Computed values

cubic perovskite barium metatitanate was studied in DFT-PBE, where its Hill-averaged Poisson ratio equals 0.226, its longitudinal sound velocity v_l (polycrystalline) equals 7.203 km/s, its transverse sound velocity v_t of the polycrystalline aggregate equals 4.288 km/s and its Debye temperature (elastic) equals 598.1 K. Experimentally, BaTiO3 (P4mm) has a Poisson's ratio of 0.3 (ceramic, poled, 5.55 g/cm3), a longitudinal speed of sound of 5.47 km/s (ceramic, poled, along poling axis) and a transverse speed of sound of 3160 m/s (298 K, poled ceramic, constant D (piezoelectrically stiffened)).
Within DFT-PBE, L12 LaPb3 in Pm-3m is found to have a Hill-averaged Poisson ratio of 0.319, a longitudinal sound velocity v_l (polycrystalline) of 2.668 km/s, a transverse sound velocity v_t of the polycrystalline aggregate of 1.375 km/s and a Debye temperature (elastic) of 146.2 K.
Within DFT-PBE, C in Fd-3m is found to have a Hill-averaged Poisson ratio of 0.073, an estimated Vickers hardness (empirical correlation) of 78.29 GPa, a longitudinal sound velocity v_l (polycrystalline) of 17.94 km/s, a transverse sound velocity v_t of the polycrystalline aggregate of 12.18 km/s and a Debye temperature (elastic) of 2213 K. When C (Fd-3m) is measured, the Poisson's ratio is 0.07 (diamond, 298 K), the Vickers hardness is 100 GPa (diamond, nominal value), the longitudinal speed of sound is 18299 m/s (diamond), the transverse speed of sound is 12.8 km/s (diamond) and the Debye temperature is 1860 K (diamond).
cubic rubidium tin triiodide was studied in DFT-r2SCAN, where its Hill-averaged Poisson ratio equals 0.296, its longitudinal sound velocity v_l (polycrystalline) equals 2.643 km/s, its transverse sound velocity v_t of the polycrystalline aggregate equals 1.422 km/s and its Debye temperature (elastic) equals 129.8 K.
cubic Hf4CN3 in Pm-3m (at 7.5 GPa) was studied in RPBE, where its Hill-averaged Poisson ratio equals 0.232, its longitudinal sound velocity v_l (polycrystalline) equals 6.251 km/s, its transverse sound velocity v_t of the polycrystalline aggregate equals 3.694 km/s and its Debye temperature (elastic) equals 536.1 K.
Within AM05, cubic ThPdSn in F-43m is found to have a Hill-averaged Poisson ratio of 0.317, a longitudinal sound velocity v_l (polycrystalline) of 4.091 km/s, a transverse sound velocity v_t of the polycrystalline aggregate of 2.118 km/s and a Debye temperature (elastic) of 240.8 K. Experimentally, ThPdSn (P63mc) has a Debye temperature of 200 K (calorimetric, T^3 term of the relaxation heat capacity below 10 K).
Within DFT-PBEsol, rock-salt HfC in Fm-3m is found to have a Hill-averaged Poisson ratio of 0.197, a longitudinal sound velocity v_l (polycrystalline) of 6.298 km/s, a transverse sound velocity v_t of the polycrystalline aggregate of 3.868 km/s and a Debye temperature (elastic) of 552.0 K. Experiment gives it a Poisson's ratio of 0.166 (ceramic) and a Debye temperature of 552 K (NaCl type, from elastic constants).
α-elemental tin was studied in DFT-r2SCAN, where its Hill-averaged Poisson ratio equals 0.255, its estimated Vickers hardness (empirical correlation) equals 3.860 GPa, its longitudinal sound velocity v_l (polycrystalline) equals 3.723 km/s, its transverse sound velocity v_t of the polycrystalline aggregate equals 2.136 km/s and its Debye temperature (elastic) equals 215.6 K. In the lab, it shows a Debye temperature of 210 K (gray, calorimetric, low-temperature limit). In the lab, Sn (I41/amd) shows a Poisson's ratio of 0.33 (293 K, annealed), a Vickers hardness of 0.05 GPa, a longitudinal speed of sound of 3380 m/s (293 K) and a transverse speed of sound of 1.67 km/s (polycrystal, 295 K).
Within DFT-PBEsol, FeSi-type ruthenium monosilicide is found to have a Hill-averaged Poisson ratio of 0.294, a longitudinal sound velocity v_l (polycrystalline) of 6.746 km/s, a transverse sound velocity v_t of the polycrystalline aggregate of 3.644 km/s and a Debye temperature (elastic) of 516.4 K.
L12 Cu3Pt was studied in DFT-PBE, where its Hill-averaged Poisson ratio equals 0.353, its longitudinal sound velocity v_l (polycrystalline) equals 4.387 km/s, its transverse sound velocity v_t of the polycrystalline aggregate equals 2.092 km/s and its Debye temperature (elastic) equals 297.5 K.
Within DFT-PBE, L12 PdCu3 in Pm-3m is found to have a Hill-averaged Poisson ratio of 0.353, a longitudinal sound velocity v_l (polycrystalline) of 4.702 km/s, a transverse sound velocity v_t of the polycrystalline aggregate of 2.244 km/s and a Debye temperature (elastic) of 320.4 K. In experiments on PdCu3 (disordered fcc (A1), Fm-3m), the Debye temperature is 323 K (calorimetric).
perovskite-type LaRh3B (at 4 GPa) was studied in DFT-PBE, where its Hill-averaged Poisson ratio equals 0.334, its longitudinal sound velocity v_l (polycrystalline) equals 5.261 km/s, its transverse sound velocity v_t of the polycrystalline aggregate equals 2.625 km/s and its Debye temperature (elastic) equals 352.1 K.
half-Heusler LuPtBi was studied in DFT-r2SCAN, where its Hill-averaged Poisson ratio equals 0.306, its longitudinal sound velocity v_l (polycrystalline) equals 3.517 km/s, its transverse sound velocity v_t of the polycrystalline aggregate equals 1.860 km/s and its Debye temperature (elastic) equals 214.0 K. In the lab, it shows a Debye temperature of 190 K (cubic half-Heusler, calorimetric, specific heat).
cubic potassium cadmium trifluoride was studied in WC, where its Hill-averaged Poisson ratio equals 0.341, its longitudinal sound velocity v_l (polycrystalline) equals 4.723 km/s, its transverse sound velocity v_t of the polycrystalline aggregate equals 2.321 km/s and its Debye temperature (elastic) equals 301.7 K.
YPb3 in Pm-3m was studied in DFT (LDA), where its Hill-averaged Poisson ratio equals 0.393.
cubic Cd3ZnSe4 in P-43m was studied in DFT-PBEsol, where its Hill-averaged Poisson ratio equals 0.354, its longitudinal sound velocity v_l (polycrystalline) equals 3.756 km/s, its transverse sound velocity v_t of the polycrystalline aggregate equals 1.784 km/s and its Debye temperature (elastic) equals 200.2 K.